DFT results

[DFT-PBE] Ba2SrHfTi2O9 (Cmmm, no. 65): volume per atom = 13.5 Å³/atom
[DFT-PBEsol] C54 titanium disilicide (Fddd, no. 70): volume per atom = 13.8 Å³/atom; vs measured: volume = 14.14 Å³/atom (diffraction)
[EAM (force field)] NiCuAl3 (P3m1, no. 156): volume per atom = 15.9 Å³/atom
[DFT-PBE] SnSiGe2 (R3m): volume per atom = 25.8 Å³/atom
[DFT-r2SCAN] ordered CdTe0.75Se0.25 (P-43m, no. 215): volume per atom = 33.6 Å³/atom
[DFT-PBEsol] SrInCdSb2 (P3m1): volume per atom = 30.8 Å³/atom
[DFT-PBE] ordered Mg0.5Zn2.5Ga0.5Al1.5O6 (Cm, no. 8): volume per atom = 11.0 Å³/atom
[PET-OMat-S (machine-learned potential)] CaMnFeP2 (I-4m2, no. 119): volume per atom = 14.7 Å³/atom